DFT results

Sr2Ga2S in R-3m / r2SCAN / calculated density 4.35 g cm⁻³ / energy above the convex hull of competing phases 31 meV atom⁻¹ / atomization energy per atom 3.76 eV atom⁻¹ / density of states at the Fermi energy 0.27 per eV per atom
hexagonal TlFe₃Te₃ in P6₃/m, no. 176, NM calculation / r2SCAN+rVV10 / volume per atom 21.7 A^3/atom [lab value: TlFe3Te3 (P63/m): volume = 22.84 Å³/atom (diffraction)]
orthorhombic KHgScTe₃ in Cmcm, no. 63 / r2SCAN / formation enthalpy -1.01 eV atom⁻¹
hexagonal Hf₆FeSb₂ in P6̄2m, no. 189 / r2SCAN / formation enthalpy -0.44 eV atom⁻¹
monoclinic NaGaTeS in Cc, no. 9 / r2SCAN / ε∞ 5.57
monoclinic La(OH)Se in P2₁/m, no. 11 / r2SCAN / formation enthalpy -2.22 eV atom⁻¹
CsRbW2O6F2 in P1 / HSE06 / calculated Eg 3.04 eV
hexagonal TiP (titanium phosphide) in P6̄m2, no. 187 / r2SCAN / volume per atom 15.8 A^3/atom
orthorhombic CsSnBr₂Cl in Pmc2₁, no. 26 / r2SCAN+rVV10, averaged at 300 K / mean hole effective mass mh* 0.15 m0
monoclinic Fe₂O₃ (ferric oxide) in P2₁/c, no. 14 / r2SCAN+U / net magnetization 0.00 μB/atom [lab value: Fe2O3 (γ (maghemite), cubic): saturation moment per atom = 0.48 μB]
tetragonal K₅(CN₂)₂(N₃) in I4/mmm, no. 139 / HSE06 / calculated lowest direct bandgap 4.00 eV
monoclinic Dy₂O₂Te (dysprosium oxytelluride) in C2/c, no. 15 / r2SCAN / formation enthalpy -3.30 eV atom⁻¹
trigonal Li₂ThAs₂ in P3̄m1, no. 164 / HSE06+D3 / static k value 19.4
tetragonal KAgTe₂ in P4/mbm, no. 127 / r2SCAN / net magnetization 0.00 μB/atom
double perovskite Ba₂InSbO₆ / r2SCAN / pressure coefficient of the mean refractive index -4.59 10⁻³ per GPa / maximum stress-optic constant C 1.48 per TPa / maximum M2 (longitudinal acoustic mode) 1.81 10⁻¹⁵ s³/kg / max. Brillouin FOM (n⁷p²/ρv) 72.8 10⁻⁹ m² s/kg
tetragonal RbAgCdAs₄ in I4̄m2, no. 119 / r2SCAN+rVV10 / volume per atom 27.4 A^3/atom